{"compound": "La2ZnSnS5", "space_group": "Cmc21", "method": "HSE", "calculated smallest direct band-gap energy E_g,dir [eV]": 1.37, "calculated band gap including spin-orbit coupling [eV]": 1.09, "calculated SOC-corrected minimum direct gap [eV]": 1.37}
{"compound": "NH4Ga(NH3)F4", "space_group": "C2/m", "method": "HSE", "calculated smallest direct band-gap energy E_g,dir [eV]": 7.47, "calculated band gap including spin-orbit coupling [eV]": 7.33}
{"compound": "NiCr2O6", "space_group": "P-1", "method": "HSE", "calculated smallest direct band-gap energy E_g,dir [eV]": 2.61}
{"compound": "C17H17N3O2S", "space_group": "P21", "method": "HSE", "calculated smallest direct band-gap energy E_g,dir [eV]": 4.51, "calculated band gap including spin-orbit coupling [eV]": 4.50}
{"compound": "Li3YNp2Se6", "space_group": "C2/m", "method": "HSE", "calculated smallest direct band-gap energy E_g,dir [eV]": 1.83}
{"compound": "Na2Ca3Ta2O9 (sodium calcium tantalum oxide)", "space_group": "R32", "method": "HSE", "calculated smallest direct band-gap energy E_g,dir [eV]": 5.37, "calculated band gap including spin-orbit coupling [eV]": 5.24, "calculated SOC-corrected minimum direct gap [eV]": 5.37}
{"compound": "chromium dinitride", "space_group": "P63/mmc", "method": "HSE", "calculated smallest direct band-gap energy E_g,dir [eV]": 0.72, "calculated band gap including spin-orbit coupling [eV]": 0.69}
{"compound": "Dy2O2(CN2)", "space_group": "P-3m1", "method": "HSE", "remark": "4f levels left out", "calculated smallest direct band-gap energy E_g,dir [eV]": 5.18}
{"compound": "dichromium pentoxide", "space_group": "P212121", "method": "HSE", "calculated smallest direct band-gap energy E_g,dir [eV]": 1.93}
{"compound": "Ag2Se2O7", "space_group": "P-1", "method": "r²SCAN", "calculated smallest direct band-gap energy E_g,dir [eV]": 1.34}
{"compound": "Ag3PuCl6 (silver plutonium chloride)", "space_group": "R-3", "method": "HSE", "calculated smallest direct band-gap energy E_g,dir [eV]": 3.38}
{"compound": "rhombohedral yttrium oxide fluoride", "method": "HSE", "calculated smallest direct band-gap energy E_g,dir [eV]": 6.64, "calculated band gap including spin-orbit coupling [eV]": 6.64, "observed": "band gap 7.2 eV (powder)"}
{"compound": "Tl3AuO6 (thallium gold oxide)", "space_group": "P-1", "method": "HSE", "calculated smallest direct band-gap energy E_g,dir [eV]": 0.83, "calculated band gap including spin-orbit coupling [eV]": 0.51, "calculated SOC-corrected minimum direct gap [eV]": 0.82}
{"compound": "C10H12CdN10O12", "space_group": "P-1", "method": "HSE", "calculated smallest direct band-gap energy E_g,dir [eV]": 4.63, "calculated band gap including spin-orbit coupling [eV]": 4.58}
{"compound": "Hf2ZrNi4Bi2Sb2", "space_group": "I-42m", "method": "HSE", "calculated smallest direct band-gap energy E_g,dir [eV]": 1.21, "calculated band gap including spin-orbit coupling [eV]": 0.74, "calculated SOC-corrected minimum direct gap [eV]": 1.12}
{"compound": "Rb2YOsO6 (rubidium yttrium osmium oxide)", "space_group": "Fm-3m", "method": "HSE", "calculated smallest direct band-gap energy E_g,dir [eV]": 1.05}
{"compound": "CaCu3(P2O7)2", "space_group": "P21/c", "method": "r²SCAN", "calculated smallest direct band-gap energy E_g,dir [eV]": 1.01}
{"compound": "Ac2(CN2)S2", "space_group": "C2/m", "method": "HSE", "calculated smallest direct band-gap energy E_g,dir [eV]": 4.32, "calculated band gap including spin-orbit coupling [eV]": 4.07, "calculated SOC-corrected minimum direct gap [eV]": 4.30}
{"compound": "Rb2Ho2PaSe6 (rubidium holmium protactinium selenide)", "space_group": "C2/m", "method": "HSE", "remark": "4f levels left out", "calculated smallest direct band-gap energy E_g,dir [eV]": 2.12}
{"compound": "Na8CmSi6O18", "space_group": "R-3m", "method": "HSE", "calculated smallest direct band-gap energy E_g,dir [eV]": 1.41}
{"compound": "Sn2O(C4O4)·H2O", "space_group": "C2/m", "method": "HSE", "calculated smallest direct band-gap energy E_g,dir [eV]": 3.23, "calculated band gap including spin-orbit coupling [eV]": 3.13, "calculated SOC-corrected minimum direct gap [eV]": 3.23}
{"compound": "Na3MnIn3S8 (sodium manganese indium sulfide)", "space_group": "R-3m", "method": "HSE", "calculated smallest direct band-gap energy E_g,dir [eV]": 1.48}
{"compound": "CsHf2Br9 (cesium hafnium bromide)", "space_group": "P2/c", "method": "HSE", "calculated smallest direct band-gap energy E_g,dir [eV]": 4.24, "calculated band gap including spin-orbit coupling [eV]": 4.03, "calculated SOC-corrected minimum direct gap [eV]": 4.10}
{"compound": "CuIrF6 (copper iridium fluoride)", "space_group": "P-1", "method": "HSE", "calculated smallest direct band-gap energy E_g,dir [eV]": 2.11}
{"compound": "C10H17N3PbS2", "space_group": "P-1", "method": "HSE", "calculated smallest direct band-gap energy E_g,dir [eV]": 2.89, "calculated band gap including spin-orbit coupling [eV]": 2.69, "calculated SOC-corrected minimum direct gap [eV]": 2.69}
{"compound": "Ag2MgSnTe4 (silver magnesium tin telluride)", "space_group": "I-42m", "method": "HSE", "calculated smallest direct band-gap energy E_g,dir [eV]": 0.84, "calculated band gap including spin-orbit coupling [eV]": 0.61, "calculated SOC-corrected minimum direct gap [eV]": 0.61}
{"compound": "Rb2AcPuO6 (rubidium actinium plutonium oxide)", "space_group": "Fm-3m", "method": "HSE", "calculated smallest direct band-gap energy E_g,dir [eV]": 3.20}
{"compound": "C17H14FIO2S", "space_group": "P-1", "method": "HSE", "calculated smallest direct band-gap energy E_g,dir [eV]": 3.51, "calculated band gap including spin-orbit coupling [eV]": 3.49, "calculated SOC-corrected minimum direct gap [eV]": 3.49}
{"compound": "Cs2PbSn2Se4", "space_group": "C2/m", "method": "HSE", "calculated smallest direct band-gap energy E_g,dir [eV]": 1.31, "calculated band gap including spin-orbit coupling [eV]": 1.09, "calculated SOC-corrected minimum direct gap [eV]": 1.21}
{"compound": "Ga2Te2IBr", "space_group": "Cm", "method": "HSE", "calculated smallest direct band-gap energy E_g,dir [eV]": 1.90, "calculated band gap including spin-orbit coupling [eV]": 1.39, "calculated SOC-corrected minimum direct gap [eV]": 1.73}
{"compound": "Fr2CaAt4", "space_group": "I4/mmm", "method": "HSE", "calculated smallest direct band-gap energy E_g,dir [eV]": 3.78, "calculated band gap including spin-orbit coupling [eV]": 2.83, "calculated SOC-corrected minimum direct gap [eV]": 2.83}
{"compound": "RbTlSnI4 (rubidium thallium tin iodide)", "space_group": "I4mm", "method": "r²SCAN+rVV10", "calculated smallest direct band-gap energy E_g,dir [eV]": 0.90, "calculated band gap including spin-orbit coupling [eV]": 0.70}